Simulation summary

1. titania-B (100) surface, film 11.5 angstroms in thickness: r2SCAN valence band maximum below the vacuum level 7.82 eV [expt.: TiO2 (phase not stated): ionisation energy = 7.3 eV]
2. TiTaAgAl3 intermetallic (Amm2), (010) face, film 8.0 angstroms in thickness: PBE average nearest-neighbor distance 2.750 Å, slab thickness between the outermost nuclei 6.341 Å, minimum atomic pair distance r_min 2.685 Å
3. indium monosulfide (P6_3/mmc), two-dimensional structure, 1L: PET-OMat-S+D3(BJ) (machine-learned potential) cleavage energy E_cl 0.31 J m-2
4. Ni3Sn intermetallic (P6_3/mmc), (0001) face, film 4.2 angstroms in thickness: SevenNet-0 (machine-learned potential) surface energy per unit area 1.24 J m-2
5. YLuO3 (C2/m): r2SCAN theoretical VBM–CBM gap 4.73 eV
6. TiWSi4 (titanium tungsten silicide) (F222), (110) face, film 8.2 angstroms in thickness: PBE work function Φ 4.30 eV
7. manganese bismuth, (10-10) thin film, ~11 Å thick, outermost Bi replaced by P: PBE theoretical VBM–CBM gap 0.00 eV
8. aluminum antimonide (110) surface (F-43m), film 6.6 angstroms in thickness: PBEsol+D3 (remark: doubtful: it includes the strain energy of another functional's geometry) surface energy per unit area 0.81 J m-2
9. hafnium monosilicide, (10-10) thin film, ~13 Å thick, outermost Si replaced by Al: PBE work function Φ 4.10 eV
10. Sc6InSnC2 (scandium indium tin carbide) (Fm-3m): PBE formation energy per atom -0.77 eV per atom
11. Mg4Sn2SiGeN8 (P1): PBEsol electron band mass 0.23 m₀
12. Hf4AgZnAl2Ga4 (P-1): PET-OMAD-S (machine-learned potential) volume per atom 16.6 Å³/atom
13. In5NP2As2 (R3m), (11-20) surface, 4.2 Å film: PBE valence band maximum below the vacuum level 5.29 eV
14. InGa2As2Sb (P3m1): r2SCAN volume per atom 26.8 Å³/atom
15. PZT 50/50 (Pm): r2SCAN cell parameter a 4.030 Å, b 7.975 Å, c-axis lattice parameter 4.299 Å
16. TiGeAs2O (P2_1): HSEsol theoretical VBM–CBM gap 0.80 eV
17. MgCaO2 (magnesium calcium oxide) (R-3m), (10-10) face, film 4.6 angstroms in thickness: PBE theoretical lowest direct band-gap energy E_dir 2.070 eV
18. diamond cubic silicon (Fd-3m): PBE theoretical VBM–CBM gap 0.61 eV [expt.: band gap = 1.12 eV (diamond cubic, 300 K, absorptance spectroscopy with Tauc analysis)]
19. BN (F-43m): LDA (remark: doubtful: it includes the strain energy of another functional's geometry) formation energy per atom -1.57 eV per atom [expt.: formation enthalpy = -266.8 kJ/mol (cubic (c-BN), 298 K, fluorine combustion calorimetry)]
20. P-copper tungsten sulfide, two-dimensional structure, 2L: vdW-DF-cx valence band maximum below the vacuum level 5.78 eV
21. CaCd3Si (calcium cadmium silicide) (P4/nmm): PBEsol cell parameter a 6.154 Å, c-axis lattice parameter 5.906 Å, ρ 6.019 g/cm³, average nearest-neighbor distance 2.741 Å, mean Si–neighbor distance (5 nearest neighbors) 2.655 Å
22. 3R-copper indium oxide: PBEsol theoretical widest DOS gap near the Fermi level E_F 0.420 eV, theoretical HOMO-LUMO gap 0.420 eV
23. Sc2In2Al3N7 (scandium indium aluminum nitride) (R3m): MACE-MPA-0+D3(BJ) (machine-learned potential) elastic stiffness c44 126.2 GPa, Hill-averaged Poisson ratio 0.252
24. LiCuIn4 intermetallic (I422), (100) face, film 13.5 angstroms in thickness: PBE average nearest-neighbor distance 2.776 Å, slab thickness between the outermost nuclei 12.14 Å, minimum atomic pair distance r_min 2.674 Å
25. rock-salt SrO (Fm-3m), (001) surface, 7.8 Å film: HSE06 E_vac − E_CBM 1.19 eV [expt.: SrO (Fm-3m): electron affinity = 1 eV]
26. Si5GeN8 (Pm), neutral F_i center, 28-atom host supercell: r2SCAN maximum host-atom displacement 0.416 Å
27. zirconium dioxide (100) surface (Pca2_1), film 7.9 angstroms in thickness: PBE (remark: doubtful: the cells may differ in a second way, such as a distortion that only some of them made, so their differences needn't come from the stated change) E_vac − E_CBM 3.66 eV [expt.: ZrO2 (phase not stated): electron affinity = 2.5 eV]
28. delta-Pd2Al3, neutral Al_Pd center, Al-rich environment, 30 atoms per supercell: r2SCAN E_form 0.01 eV
29. MgHg2Zn3S6 (magnesium mercury zinc sulfide) (Cm), Cu_Zn center (site 3 of 3), substituted fraction x = 1/6: r2SCAN (remark: doubtful: the moment doesn't fit the electron count, so bands are partly filled on this k-mesh) net spin magnetic moment per cell 0.778 μ_B, largest atomic spin magnetic moment 0.288 μ_B
30. TiNbCN (P4/mmm), neutral Ti_Nb center, 32-atom host supercell: AM05 D(E) averaged from about 0.4 eV below to about 0.4 eV above E_F 0.375 states/eV per atom
31. SrInAl2Sb (P3m1), (11-20) surface, 6.8 Å film: LDA work function Φ 3.85 eV
32. Ti8Si5Ge3 (P2/m): PBEsol cell parameter a 4.326 Å, b 3.616 Å, c-axis lattice parameter 15.10 Å